DFT results

ZrNbNiP [P2₁/m], neutral vacancy on the Zr sublattice, periodic cell with 32 atoms by r²SCAN => mean outward shift of the defect site's first shell of neighbours -0.026 Å, largest shift of a host atom 0.136 Å
NbSi2 [P3112], W substituting for Nb, 1 in 9 by r²SCAN => lattice constant a 4.780 Å, lattice constant c 6.565 Å, mean distance from the doped site to its 10 nearest neighbours 2.679 Å, change in volume per atom -1.018 %
Al8Ge [I4/mmm], Ga substituting for Al (next to 11 Al and 1 Ge), 1 in 24 by GGA-PBEsol => substitution energy 0.05 eV
BaMgO₂ [P3₁21] by r²SCAN => bulk modulus 86 GPa
NbS (niobium monosulfide) [P3m1], Lu substituting for Nb, sublattice concentration 1/18 by r²SCAN => density of states within about 0.4 eV of the Fermi level 0.571 states/eV per atom
TaNb₂MoW₁₂ [Fmmm] by r²SCAN => mean distance from Ta to its 8 nearest neighbours 2.765 Å
V₂Mo₃Cr₄(10-10) slab [P-3m1], d_slab = 10.9 Å by HSEsol => work function 4.16 eV
Pt₅Pd [P2/m] by GGA-PBEsol => volume 15.1 Å³ per atom
MgAuIn [P-62m] by r²SCAN+rVV10 => density of states within about 0.4 eV of the Fermi level 0.296 states/eV per atom
BeZn₃Te₄ [P3m1], Cl substituting for Te (site 3 of 4), sublattice concentration 1/16 by r²SCANh => calculated widest gap near the Fermi level 1.373 eV, calculated gap between filled and empty levels 0.000 eV
La₄Pd₃Rh [Cm] by r²SCAN => transverse speed of sound in a polycrystal 1.518 km/s, elastic Debye temperature 174.4 K
VTaO₄ [I-4m2] by r²SCAN => density of states within about 0.4 eV of the Fermi level 0.264 states/eV per atom, spin polarisation near the Fermi level 95.92 %, largest spin moment on one atom 1.662 μB
Cs2TeCl4Br2 [I4/mmm], (100) surface, 7.5 Å film by DFT-LDA => electron affinity 3.89 eV
ordered PbS₀.₅Se₀.₅(1 0 1) slab [P4/nmm], d_slab = 12.3 Å by HSE03 => calculated smallest direct gap 1.179 eV [measured: bulk PbS0.5Se0.5 (alloy, Fm-3m): band gap 0.33 eV (300 K)]
ZnSi2O5 [Cmcm] by GGA-PBEsol (remark: doubtful) => hole mass (harmonic mean over directions) 3.210 m_e
Be₂Zn₃Se₅(11-20) slab [R3m], d_slab = 7.7 Å by sX-LDA (remark: doubtful: it includes the strain energy of another functional's geometry) => surface energy 0.46 J/m²
Ta₅Si₃ (pentatantalum trisilicide) [Fmmm], Pd substituting for Si (9-fold site), sublattice concentration 1/12 by PET-OMat-S (machine-learned potential) => substitution energy 1.57 eV
Hf₂TaS₅Te [Cm] by HSEsol => density of states within about 0.2 eV of the Fermi level 0.261 states/eV per atom
AgHg₂InSe₄ [I-42m] by PET-MAD-S 1.6 (machine-learned potential) => volume 28.9 Å³ per atom
Cd2SPo [I-42d], (110) surface, 6.7 Å film by r²SCAN => surface energy 0.32 J/m²
LaPd₉In₂ [P4/mmm], Mg substituting for In, sublattice concentration 1/4 by HSE => substitution energy 0.15 eV
HHgOF [P2₁2₁2₁], Cd substituting for Hg, sublattice concentration 1/8 by r²SCAN+D3(BJ) => substitution energy -2.20 eV
NiGe (nickel germanide) [P4/nmm], (0 0 1) surface, d_slab = 9.6 Å by GGA-PBEsol (remark: doubtful: the k-mesh, or the interpolation on it, may be too coarse) => work function 4.63 eV
Mg₆AlO₈ [Fm-3m], neutral vacancy on the O sublattice (6-fold site), 60-atom cell, μ_i = μ_i(pure element) by AM05 (remark: doubtful: it includes the strain energy of another functional's geometry) => defect formation energy 2.26 eV